At the r2SCAN meta-GGA level, MgLaSb [P4/nmm, no. 129] shows a formation enthalpy of -0.81 eV atom⁻¹. According to r2SCAN meta-GGA, VCoB2 [Pnma] has an atomic volume of 8.6 Å³/atom. At the DD-RSH-CAM with spin-orbit coupling level, HfLi2S3 [Immm, no. 71] shows a calculated energy by which the lowest direct gap exceeds the band gap with the DD-RSH-CAM functional of 0.06 eV. At the r2SCAN meta-GGA level, KB2PO6 [Fdd2, no. 43] shows a formation enthalpy of -2.47 eV atom⁻¹. At the r2SCAN meta-GGA level, Ta2BaLi2O7 [I4/mmm, no. 139] shows a formation enthalpy of -3.03 eV atom⁻¹. According to r2SCAN meta-GGA, SnBaAg2Se4 [I222, no. 23] has an atomic volume of 28.6 Å³/atom. In the lab, it shows a volume of 27.81 Å³/atom (298 K, diffraction). According to r2SCAN meta-GGA, Cr2NiS2Cl4 [P-1, no. 2] has a conduction band edge spin splitting of 0.94 eV. At the r²SCAN+U level, TaMnO3F [Pc, no. 7] shows a formation enthalpy of -2.96 eV atom⁻¹.